First-principles data

The neutral point defect Hf_Ru (next to 6 Hf, 6 Ru and 2 Ta) in Hf5 Ru6 Ta1 in Immm, #71 (24-atom cell) was studied in r2SCAN+SOC, where its density of electronic states g(E) within roughly 0.4 eV on either side of the Fermi level equals 0.425 states/eV per atom.

Within HISS, a freestanding sheet of Hf3 Pt1 S8 is found to have an ionisation energy of 7.22 eV.

Ga substituting for Ge (site 4 of 6) in Ge3Si in P21/m (1 in 24) was studied in HSE06, where its computed largest Eg near the Fermi energy equals 0.620 eV and its computed E_gap (HOMO-LUMO) equals 0.000 eV.

A neutral Ga vacancy (site 5 of 5) in Ga5P4Sb in Cm (30-atom cell, from the pure elements) was studied in HSE06 (remark: doubtful: it includes the strain energy of another functional's geometry), where its E_form equals 4.78 eV.

Within HSE06, the neutral point defect V_S in Co1 O4 S1 in Pnma, #62 (48-atom cell) (remark: not the ground state; doubtful) is found to have a computed largest Eg near the Fermi energy of 1.245 eV, a computed E_gap (HOMO-LUMO) of 1.245 eV, a total spin moment per cell of 24 μB and a largest local magnetic moment (spin contribution) of 2.769 μB.

Within PBEsol+DMFT, Mn in P63/mmc, #194 is found to have a max. long-lived d moment (PM state) of 0.441 μB, a largest instantaneous d-shell magnetic moment of 2.064 μB and a mass enhancement factor of 1.548.

Hf2 Nb2 Zn1 in I4/mmm, #139 was studied in HSE06, where its density of electronic states g(E) within roughly 0.2 eV on either side of the Fermi level equals 0.748 states/eV per atom.

Within r2SCAN+D3(BJ), the point defect Cs_Rb in Br6 Rb2 Zr1 in I4/m, #87 (1 in 8) is found to have a computed largest Eg near the Fermi energy of 3.076 eV and a computed E_gap (HOMO-LUMO) of 3.076 eV.

the B2 Ga2 In1 Sb5(11-20) surface in R3m, #160 (8.2 Å film) was studied in MACE-MPA-0 (machine-learned potential), where its surface energy per unit area equals 0.26 J m⁻².

Within HSE06+D3(BJ), a freestanding sheet of S1 Se3 Sn1 Ta1 in Pm, #6 (1 layer) (remark: doubtful: it includes the strain energy of another functional's geometry) is found to have an E_form of -0.52 eV per atom.

Within LDA+U, the ordered Sr0.5Ca0.5TiO3(100) surface in I-42m, #121 (10.8 Å film) (remark: doubtful: it includes the strain energy of another functional's geometry) is found to have a surface energy per unit area of 1.42 J m⁻².

Within r2SCAN, Fe substituting for Ir in CaIrO3 in Cmcm (1 in 6) is found to have an a of 3.142 angstrom, a lattice parameter b of 9.829 angstrom, a c lattice constant of 7.269 angstrom, a mean dopant–neighbour distance over the 6 closest atoms of 2.017 angstrom and a relative change in volume per atom of -0.311 %.

The (100) surface of V8Mo in I4/mmm (4.5 Å film) was studied in HSE06, where its computed VBM–CBM gap equals 0.00 eV.

The (110) surface of Ca4ZrPd5 in P4/mmm (9.7 Å film) was studied in HSE06 (remark: doubtful), where its density of electronic states g(E) within roughly 0.2 eV on either side of the Fermi level equals 0.452 states/eV per atom.

Co1 Ge1 Pt1 in P3m1, #156 was studied in LDA, where its net magnetic moment μ equals 0.00 μ_B/atom.

Within PBEsol, the (11-20) surface of BaAuSn in P-6m2 (12.2 Å film) is found to have a density of electronic states g(E) within roughly 0.2 eV on either side of the Fermi level of 0.614 states/eV per atom.

Within r2SCAN+SOC, the neutral point defect In_Bi in Bi1 Ca1 In2 in P4/mmm, #123 (32-atom cell) is found to have a density of electronic states g(E) within roughly 0.4 eV on either side of the Fermi level of 0.440 states/eV per atom.

the Cr1 Ru3(0001) surface in P63/mmc, #194 (6.3 Å film) was studied in SevenNet-0 (machine-learned potential), where its surface energy per unit area equals 2.47 J m⁻².

A neutral Rh-on-Cu antisite in CuRhF6 in P-31c (48-atom cell) was studied in r2SCAN+D3(BJ)-ATM, where its total spin moment per cell equals 10 μB and its largest local magnetic moment (spin contribution) equals 0.996 μB.

Within r2SCAN, the Se3 Sn2 Sr1(10-10) surface in P-3m1, #164 (11.1 Å film) is found to have an EA of 4.18 eV.

Within r2SCAN, the (001) surface of CsHS2O7 in P-1 (8.6 Å film) is found to have an ionisation energy of 7.35 eV.

A freestanding sheet of Ni1 S6 Ta2 in C2/m, #12 (1 layer) was studied in r2SCAN+rVV10, where its density of electronic states g(E) within roughly 0.2 eV on either side of the Fermi level equals 0.135 states/eV per atom.

Within r2SCAN+rVV10, Cu substituting for Ni in Ru2PtNiAl4 in P4/mmm (1 in 4) is found to have a density of electronic states g(E) within roughly 0.4 eV on either side of the Fermi level of 0.260 states/eV per atom.

B1 Cr2 in Fddd, #70 was studied in r2SCAN, where its volume per atom equals 9.2 Å³/atom. When B1 Cr2 (I4/mcm) is measured, the volume is 9.67 Å³/atom (diffraction).

Bi2 O6 Pb1 in P-31m, #162 was studied in MACE-MPA-0 (machine-learned potential), where its compression modulus equals 66 GPa.

Ta2AlC MAX phase was studied in HISS, where its density of electronic states g(E) within roughly 0.4 eV on either side of the Fermi level equals 0.255 states/eV per atom.

the Ba2 P1(001) surface in Fd-3m, #227 (13.1 Å film) was studied in HISS, where its work function equals 2.27 eV.

Within r2SCAN+D3(BJ), the point defect Sn_Ga in Ca1 Ga1 Rh2 Si1 in I4mm, #107 (1 in 5) is found to have a ΔE_sub of 0.46 eV.

Within HSE06, the point defect Sb_Pb in La5 Pb3 S1 in P63/mcm, #193 (1 in 12) is found to have a ΔE_sub of -1.07 eV.

Y3 Zn1 in Cmmm, #65 was studied in r2SCAN, where its density of electronic states g(E) within roughly 0.4 eV on either side of the Fermi level equals 1.211 states/eV per atom, its arithmetic mean of the Voigt and Reuss shear moduli equals 26.56 GPa, its Young's modulus (Voigt–Reuss–Hill average) equals 66.70 GPa, its VRH Poisson's ratio equals 0.256, its polycrystalline longitudinal sound velocity equals 4.071 km s⁻¹ and its S-wave velocity of the polycrystalline material equals 2.333 km s⁻¹.

Within r2SCAN+SOC, the point defect Nb_Sc in Pd1 Ru1 Sc2 in P4/mmm, #123 (1 in 16) is found to have a ΔE_sub of 1.15 eV.

Within optPBE-vdW, the neutral point defect Rh_Sb (5-fold site) in La2 Rh4 Sb3 Y1 in P-4m2, #115 (30-atom cell) is found to have a density of electronic states g(E) within roughly 0.4 eV on either side of the Fermi level of 0.707 states/eV per atom.